When RbBr2Cl in P4/mmm is calculated with PBEsol, the cell volume per atom is 41.7 Å³/atom.

When alpha-SnS in Pnma is calculated with LDA, the cell volume per atom is 22.8 Å³/atom. When it is measured, the volume is 24.31 Å³/atom (diffraction).

We ran GFN1-xTB (tight binding) on B5P3As2 in R3m (uniaxial [0001] strain of -3%) and found that its cell volume per atom is 12.1 Å³/atom.

When Co6PtNi in P4/mmm is calculated with PBE+rVV10L, the cell volume per atom is 11.4 Å³/atom.

We ran GFN1-xTB (tight binding) on ordered W0.5Mo0.5Se2 in P-3m1 and found that its cell volume per atom is 19.3 Å³/atom.

When Zr4TaC5 in I4/mmm is calculated with MACE-MPA-0 (machine-learned potential), the cell volume per atom is 12.7 Å³/atom.

When MoCoSi in F-43m (ε_biax = -3% in the (001) plane) is calculated with PBE, the cell volume per atom is 13.9 Å³/atom.

We ran PBE on La2YAlO6 in P3m1 and found that its cell volume per atom is 14.2 Å³/atom.

We ran r²SCAN on Ga2InBAs4 in Pm (ε_biax = +1.2% in the (001) plane) and found that its cell volume per atom is 22.0 Å³/atom.

When cubic SbK3 in Fm-3m is calculated with PBE, the cell volume per atom is 39.2 Å³/atom. In the lab, it shows a volume of 38.29 Å³/atom (diffraction).

When ordered Sn0.2Si0.8C in Imm2 is calculated with PET-OMAD-S (machine-learned potential), the cell volume per atom is 11.3 Å³/atom.

When Zr2VRu3Si3 in Amm2 (+1.2% biaxial strain in the (001) plane) is calculated with PBE, the cell volume per atom is 15.5 Å³/atom.

We ran PBE on Er3FeSi3 in C2/m and found that its cell volume per atom is 19.1 Å³/atom.

We ran optB88-vdW on RhAl3 in Pm-3m and found that its cell volume per atom is 14.8 Å³/atom.

When WSiC2 in P63mc is calculated with MACE-MPA-0 (machine-learned potential), the cell volume per atom is 11.7 Å³/atom.

When SiO2 in C2/c (ε_biax = -1.6% in the (010) plane) is calculated with Tersoff (force field), the cell volume per atom is 15.6 Å³/atom. In experiments on unstrained SiO2 (C2/c), the volume is 17.22 Å³/atom (diffraction).

When WTa3N2 in Imm2 is calculated with LAK, the cell volume per atom is 13.2 Å³/atom.

We ran r²SCAN on Ca2SrP2O8 in R-3m (uniaxial [0001] strain of +2.4%) and found that its cell volume per atom is 11.9 Å³/atom.

We ran PET-MAD-S 1.6 (machine-learned potential) on NbMo5 in Cmmm (ε_biax = +2% in the (001) plane) and found that its cell volume per atom is 16.5 Å³/atom.

When AgZn in P-6m2 is calculated with PBEsol, the cell volume per atom is 15.4 Å³/atom. As measured, AgZn (Pm-3m) has a volume of 15.72 Å³/atom (diffraction).

We ran PBEsol on LiAgIn2S4 in I-4 and found that its cell volume per atom is 23.1 Å³/atom.

When EuDy2S4 in Pnma is calculated with PBE+U, the cell volume per atom is 24.5 Å³/atom.

We ran PBEsol on MnAlF5 in Cmcm (spin polarization neglected) and found that its cell volume per atom is 11.1 Å³/atom. In the lab, MnAlF5 (Cmcm) shows a volume of 12.03 Å³/atom (diffraction).

We ran PBEsol on SiC in P3m1 and found that its cell volume per atom is 10.3 Å³/atom. As measured, SiC (27-layer polytype, R3m) has a volume of 10.34 Å³/atom (diffraction).